DFT results

PET-MAD-S 1.6 (machine-learned potential) predicts that AlN (Fm-3m) (+0.8% biaxial strain in the (111) plane) has a cell volume per atom of 8.4 Å³/atom. In experiments on unstrained AlN (P63mc), the volume is 10.43 Å³/atom (diffraction).
DFT (r2SCAN) gives Lu4Ti3O12 (R-3) (at 4 GPa) a cell volume per atom of 10.9 Å³/atom.
SevenNet-l3i5 (machine-learned potential) predicts that Al7P3As4 (C2, #5) has a cell volume per atom of 22.2 Å³/atom.
PBE+U gives EuPt2B (P6222, #180) a cell volume per atom of 17.5 Å³/atom.
DFT (PBEsol) predicts that NbSiC2 (P3m1, #156) (+0.75% uniaxial strain along [1-100]) has a cell volume per atom of 12.1 Å³/atom.
r2SCAN+rVV10 predicts that Hf2ZrSe6 (P-3m1) has a cell volume per atom of 25.4 Å³/atom.
LAK predicts that SrPb3 (Pm-3m, #221) has a cell volume per atom of 34.5 Å³/atom. Experimentally, SrPb3 (P4/mmm) has a volume of 30.84 Å³/atom (diffraction).
DFT (PBEsol) predicts that cubic PbHfO3 (Pm-3m) (started as Pm-3m) has a cell volume per atom of 14.0 Å³/atom. When PbHfO3 (Pbam) is measured, the volume is 13.97 Å³/atom (diffraction).
rVV10 predicts that RuO2 (Pa-3) has a cell volume per atom of 9.9 Å³/atom. Experiment gives RuO2 (P42/mnm) a volume of 10.45 Å³/atom (diffraction).
DFT-LDA predicts that CuAuAg6In4 (Cm, #8) has a cell volume per atom of 17.4 Å³/atom.
PET-OMat-S+D3(BJ) (machine-learned potential) predicts that HfSnS4 (P-3m1, #164) (+0.5% uniaxial strain along [11-20]) has a cell volume per atom of 22.1 Å³/atom.
DFT (PBE) gives L12 Fe3Pt a cell volume per atom of 13.0 Å³/atom. In the lab, it shows a volume of 14.49 Å³/atom (diffraction).
PBEsol+D3 predicts that AgInTe2 (P-4m2, #115) has a cell volume per atom of 32.6 Å³/atom. In the lab, AgInTe2 (I-42d) shows a volume of 33.02 Å³/atom (diffraction).
DFT (PBE) predicts that LuSi2TaO8 (I-4, #82) (+1.2% biaxial strain in the (001) plane) has a cell volume per atom of 10.1 Å³/atom.
PW91 gives GeSi2 (Imm2, #44) a cell volume per atom of 21.5 Å³/atom.
MACE-MPA-0 (machine-learned potential) predicts that Mn2AuIn (P4/mmm, #123) has a cell volume per atom of 17.1 Å³/atom.